Simulation summary

Calculations on the (110) surface of chalcopyrite CuGaSe2 (I-42d) (6.0 Å film) with PET-OMat-S (machine-learned potential) yield a surface formation energy of 0.30 J m⁻². Calculations on a (112̄0)-oriented surface of ordered Hg₀.₅Zn₀.₅Te (R3m) (6.7-Å-thick slab) with PBE yield a CBM depth below vacuum of 3.81 eV. Calculations on Ti₃CrN₄ (P4/mmm) with r2SCAN yield a DOS within ~0.4 eV of EF of 0.374 states/eV per atom, a spin polarisation near the Fermi level of -0.28 % and a largest atomic spin magnetic moment of 2.693 μB. Calculations on a sheet of Ge2PBr (Pmn21) (2 layers) with r2SCAN yield a CBM depth below vacuum of 4.31 eV. With r2SCAN+D3(BJ), we obtain for NbOI2 (C2) a cell volume per atom of 27.3 Å^3/atom. Calculations on a (100)-oriented surface of CsCNS (Pnma) (4.1-Å-thick slab) with HSE06@PBE yield a computed band gap of 5.18 eV. Calculations on the neutral oxygen vacancy (V_O) (site 3 of 4) in ordered Ge₀.₅Si₀.₅O₂ (P2₁) (24-atom host supercell, chemical potentials taken from the elemental phases) with PBEsol (remark: doubtful) yield a defect formation energy of 5.07 eV. Calculations on a sheet of PtPdS4 (P2/m) (2 layers) with LDA yield a CBM depth below vacuum of 5.52 eV. With PBEsol+U, we obtain for magnesium metaphosphate (C2/m) a directionally averaged hole effective mass (harmonic mean) of 1.950 m0. Calculations on Mg₂AgAu (Fm3̄m) with PET-MAD-S 1.6 (machine-learned potential) yield a cell volume per atom of 17.6 Å^3/atom. In experiments on CdSe (P63mc), the volume is 28.05 Å³/atom (diffraction). Calculations on cubic cadmium selenide (F4̄3m) with PET-MAD-S 1.6 (machine-learned potential) yield a cell volume per atom of 28.9 Å^3/atom. Experimentally, bulk Si3N4 (amorphous) has a band gap of 5.0 eV (298 K). With HSE06@PBE, we obtain for a (0001)-oriented surface of beta-silicon nitride (4.4-Å-thick slab) a computed band gap of 2.68 eV. With PET-OMat-S+D3(BJ) (machine-learned potential), we obtain for ordered In₀.₅Al₀.₁₂₅Ga₀.₃₇₅S₀.₂₅Se₀.₇₅ (P3m1) an E_f of -0.54 eV per atom. Calculations on a nanosheet of ScAlSe₃ (P3m1) (1 monolayer) with r2SCAN+D3(BJ) yield a ⟨dNN⟩ of 2.446 Å, a geometric thickness (center to center of the outermost atoms) of 6.363 Å and a length of lattice vector a of 3.857 Å. Calculations on a neutral manganese antisite on the silicon site (Mn_Si) in trimanganese silicide (Fm3̄m) (32-site supercell) with PBE (remark: doubtful) yield a mean outward NN displacement Δr around the defect of -0.015 Å and a displacement d_max of the most displaced host atom of 0.015 Å. With r2SCAN, we obtain for a nanosheet of NbWTe₄ (biaxial strain ε∥ = +3%) an electron work function of 5.07 eV.